Q: What does GGA-PBEsol give for GaMgO4Sc [#160] ((0001) in-plane biaxial strain of -1.6%)?
A: The ε⊥ (normal to the (0001) plane) is 1.578 %.

Task: estimate the LDA result for B1 LaTe (remark: without LO-TO splitting).
Answer: highest Γ-point phonon frequency 161 1/cm

Q: What does GGA-PBEsol give for Bi2O8WZr [#5] ((010) in-plane biaxial strain of +2.4%)?
A: The theoretical band gap is 2.16 eV.

Task: estimate the r²SCAN result for AlAs [F-43m] (on the lattice of AlP).
Answer: one-third of the trace of the high-frequency dielectric tensor 7.909, zero-frequency electronic refractive index (directional average) 2.812 and birefringence (ne − no) 0.000
In experiments on unstrained AlAs (F-43m), the electronic permittivity is 8.16. In experiments on unstrained AlAs (zincblende, F-43m), the refractive index is 3.2 (298 K).

Task: estimate the LDA result for MgO [#216].
Answer: atomic volume 11.8 Å³ per atom
As measured, MgO (Fm-3m) has a volume of 9.33 Å³/atom (diffraction).

Task: estimate the GGA-PBEsol result for Ga2InSb3 [#156].
Answer: second-order elastic constant C44 22.33 GPa, ν_VRH 0.286, Vickers hardness (empirical model) 3.586 GPa, longitudinal sound velocity vl (polycrystalline) 3.759 km/s, vt (polycrystal) 2.059 km/s and Debye temperature (elastic) 218.5 K

Task: estimate the mBJ result for Na2SnWO6 [R-3].
Answer: directional harmonic mean hole mass ⟨1/mh*⟩⁻¹ 3.175 m₀

Task: estimate the HSE06@PBE result for WMoSe4 [Pmma] (-2% biaxial strain in the (100) plane).
Answer: theoretical band gap 1.25 eV
Experimentally, Mo0.5W0.5Se2 (monolayer, P63/mmc) has an optical gap of 1.63 eV (monolayer, 12 K, photoluminescence).